Simulation summary

Ag2SO3 [P21/c], Sb substituting for S, 1 in 8 | r²SCAN | computed largest E_g near the Fermi energy: 2.248 eV | computed occupied-unoccupied gap: 0.065 eV; vs expt.: undoped Ag2SO3 (P21/c): optical gap = 3.31 eV (powder, UV-vis diffuse reflectance)
ordered Mg0.25Zn0.75S [Cm, no. 8], substitutional gallium on the zinc site (GaZn) (site 1 of 3), 1 in every 12 substituted | HSE | computed largest E_g near the Fermi energy: 2.300 eV | computed occupied-unoccupied gap: 0.000 eV; vs expt.: Mg0.25Zn0.75S (alloy, P63mc): band gap = 3.95 eV (film, 300 K, optical transmission)
ordered CdS0.875Se0.125 [Pmm2, no. 25], neutral vacancy on the cadmium sublattice (VCd) (site 1 of 6), 32 atoms/cell | HSE (remark: doubtful: the run may have ended in a false, metastable or unconverged electronic or spin state) | computed largest E_g near the Fermi energy: 1.980 eV | computed occupied-unoccupied gap: 0.000 eV
HfS4Se4Zr3 [P1, no. 1] | TM | computed largest E_g near the Fermi energy: 0.629 eV | computed occupied-unoccupied gap: 0.629 eV